Calculated properties

When alpha-Sn in Fd-3m (at 6 GPa) is calculated with r²SCAN, the volume is 32 Å³/atom. Experiment gives Sn (Fd-3m) at ambient pressure a volume of 34.19 Å³/atom (diffraction).
We ran PET-OMAD-S (machine-learned potential) on zinc blende gallium arsenide in F-43m (+1.2% uniaxial strain parallel to [110]) and found that its lowest optical phonon at the zone centre (negative if imaginary) is 251.9 cm⁻¹.
We ran GGA-PBEsol on ordered Sc0.5In0.5N in I-42d and found that its computed smallest direct gap is 2.312 eV.
When tetragonal titanium hydride is calculated with GGA-PBEsol, the bulk modulus is 151 GPa. In experiments on it, the bulk modulus is 142 GPa (powder, synchrotron X-ray diffraction to 90 GPa).
When rock-salt KBr in Fm-3m (at 1.5 GPa) is calculated with HSE06@PBE, the computed smallest direct gap is 5.821 eV. Experiment gives KBr (Fm-3m) at ambient pressure a band gap of 7.5 eV.
When rock salt barium sulfide in Fm-3m is calculated with GGA-PBEsol, the shear modulus (Hill average) is 26.07 GPa, the Young's modulus (Hill average) is 65.94 GPa, the elastic constant C11 is 104.8 GPa, the elastic constant C12 is 17.61 GPa and the elastic constant C44 is 18.25 GPa.
When B2 MgAg in Pm-3m is calculated with GGA-PBE, the density of states within about 0.2 eV of the Fermi level is 0.288 states/eV per atom, the mean Fermi velocity is 12.63 10⁵ m/s, the shear modulus (Hill average) is 28.72 GPa, the Young's modulus (Hill average) is 74.98 GPa, the elastic constant C11 is 81.20 GPa and the elastic constant C12 is 55.57 GPa. Experiment gives it a C11 of 85 GPa and a C12 of 59.3 GPa (beta', single crystal, 77 K).
When ordered Sc0.25Al0.75N in P3m1 is calculated with GW (G0W0@PBE), the computed band gap is 4.5 eV.
We ran r²SCAN on AgCuI2 in I4/mcm and found that its density is 6.509 g/cm³, its mean distance to the nearest neighbour is 2.964 Å, its lattice constant a is 7.697 Å, its lattice constant c is 7.324 Å and its mean distance from the Cu site to its 14 nearest neighbours is 3.523 Å.
We ran GGA-PBEsol on ZrPtGe in F-43m and found that its static dielectric constant is 21.
When β-lithium aluminide is calculated with r²SCAN, the volume is 16 Å³/atom.
When ordered Ga0.25Al0.75N in I-42m ((100)-plane biaxial strain: -1.5%) is calculated with PBEsol on HSE06 bands + spin-orbit coupling, the electron mobility at 300 K (mean over directions) is 488.3 cm²/(V s), the electron mobility at 300 K (in the strained plane, on average) is 456.8 cm²/(V s), the electron mobility at 300 K (normal to the strained plane) is 551.3 cm²/(V s), the hole mobility at 300 K (mean over directions) is 41.35 cm²/(V s), the hole mobility at 300 K (in the strained plane, on average) is 45.62 cm²/(V s) and the hole mobility at 300 K (normal to the strained plane) is 32.80 cm²/(V s). Experiment gives Ga0.25Al0.75N (alloy, P63mc) an electron mobility of 26 cm²/(V s) (film, 5.6e+18 carriers per cm³, n-type, Si-doped).
We ran PET-OMAD-S (machine-learned potential) on MoGeSi in I4mm and found that its lowest optical phonon at the zone centre (negative if imaginary) is 200.2 cm⁻¹.
When wurtzite MgS in P63mc is calculated with GGA-PBEsol, the density is 2.078 g/cm³, the mean distance to the nearest neighbour is 2.444 Å, the lattice constant a is 4.026 Å, the lattice constant c is 6.418 Å and the mean distance from the S site to its 4 nearest neighbours is 2.446 Å. Experimentally, MgS (cubic, Fm-3m) has a density of 2.68 g/cm³ (theoretical density).
We ran GGA-PBE on CaAg3 in Pm-3m and found that its bulk modulus is 55 GPa.
When half-Heusler TiPtGe is calculated with LDA, the volume is 17 Å³/atom.
When zinc-blende InP in F-43m (+2.4% uniaxial strain along [110]) is calculated with GGA-PBEsol, the Poisson's ratio (Hill average) is 0.284, the longitudinal speed of sound in a polycrystal is 4.747 km/s, the transverse speed of sound in a polycrystal is 2.606 km/s and the elastic Debye temperature is 293.6 K. In experiments on unstrained InP (F-43m), the Poisson's ratio is 0.36, the longitudinal speed of sound is 4.99 km/s and the transverse speed of sound is 3.1 km/s. In experiments on unstrained InP (zincblende, F-43m), the Debye temperature is 321 K (0 K).
When zinc blende gallium phosphide in F-43m ((001)-plane biaxial strain: +0.75%) is calculated with GGA-PBEsol, the density is 4.123 g/cm³, the mean distance to the nearest neighbour is 2.362 Å, the shortest distance from P to its first shell of neighbours is 2.362 Å, the longest distance from P to its first shell of neighbours is 2.362 Å and the strain normal to the (001) plane is -0.673 %. As measured, unstrained GaP (zincblende, F-43m) has a density of 4.13 g/cm³ (300 K).
When TaTiMo2 in Cmm2 is calculated with GGA-PBEsol, the lowest optical phonon at the zone centre (negative if imaginary) is 90.39 cm⁻¹, the electron-phonon coupling constant λ is 0.878 and the electrons' mean free path at 300 K is 3.825 nm.
We ran PET-OMAD-S (machine-learned potential) on pyrite-type rhodium ditelluride and found that its shear modulus (Hill average) is 46.59 GPa, its Young's modulus (Hill average) is 122.1 GPa, its elastic constant C11 is 174.7 GPa, its elastic constant C12 is 73.23 GPa, its elastic constant C44 is 44.02 GPa and its Poisson's ratio (Hill average) is 0.310.
When zinc-blende SiGe in F-43m (at 1 GPa) is calculated with optB86b-vdW, the hole mass (harmonic mean over directions) is 0.148 m_e.
When WNbCSi in P3m1 is calculated with PET-MAD-S 1.6 (machine-learned potential), the shear modulus (Hill average) is 139.9 GPa, the Young's modulus (Hill average) is 351.8 GPa, the elastic constant C11 is 375.4 GPa, the elastic constant C12 is 143.9 GPa, the elastic constant C13 is 174.1 GPa and the elastic constant C33 is 449.2 GPa.
When ordered Mg0.5Zn0.5Se in R-3m is calculated with GGA-PBE, the volume is 20 Å³/atom.
When CaMg2Bi2 in P-3m1 is calculated with GGA-PBEsol, the volume is 29 Å³/atom. When CaMg2Bi2 (P-3m1) is measured, the volume is 29.76 Å³/atom (diffraction).